| formula | symmetry | system | method | result | expt. |
|---|---|---|---|---|---|
| zinc-blende ZnS | - | -3.6% (001) biaxial strain | WC | calculated E_g 2.05 eV | unstrained ZnS (zincblende, F-43m): band gap 3.68 eV (300 K) |
| Ba2SrHf3O9 | Cmmm | - | DFT-PBE | density 7.853 g/cm3; mean nearest-neighbour distance 2.261 Å; cell length a 5.925 Å; b lattice parameter 17.76 Å; c lattice constant 4.187 Å; Hf-site bond length averaged over the 6 nearest neighbours 2.094 Å | - |
| WSSe | P-3m1 | - | PBE+D3(BJ) | bulk modulus B_0 62 GPa | - |
| Th2Ag | I4/mcm | - | DFT-r2SCAN | density 11.29 g/cm3; mean nearest-neighbour distance 3.116 Å; cell length a 7.626 Å; c lattice constant 5.785 Å; Ag-site bond length averaged over the 10 nearest neighbours 3.160 Å | a = 7.56, c = 5.84 Å (CuAl2 type) |
| Nd2HgSnO6 | P4/mmm | - | MACE-MPA-0 (machine-learned potential) | average volume per atom 14.8 Å3/atom | - |
| 4H diamond (C) | P63/mmc | - | PET-OMAD-S (machine-learned potential) | average volume per atom 5.6 Å3/atom | C (Fd-3m): volume 5.67 Å³/atom (303 K, diffraction) |
| TiSnO4 | Cmmm | - | MACE-MPA-0 (machine-learned potential) | bulk modulus B_0 187 GPa | - |
| B2NP | R3m | -2% (0001) biaxial strain | DFT-PBE | lowest Γ-point phonon frequency excluding acoustic modes (imaginary reported as negative) 297.4 cm-1 | - |
| MnFeCo3Pt3 | P4mm | - | PET-OMat-S (machine-learned potential) | average volume per atom 13.2 Å3/atom | - |
| NbWS2Te2 | P3m1 | - | PBE+D3(BJ) | E_f -0.60 eV per atom | - |
| Ba2LaSbO6 | R-3 | -2% (0001) biaxial strain | PET-OMat-S (machine-learned potential) | average volume per atom 16.3 Å3/atom | - |
| WO3 | P4/nmm | - | DFT-PBEsol | transverse sound velocity v_t of the polycrystalline aggregate 3.808 km s⁻¹; Debye temperature Θ_D from the average sound velocity 524.5 K | WO3 (phase not stated): Debye temperature 380 K (1 to 55 K, calorimetric, heat capacity) |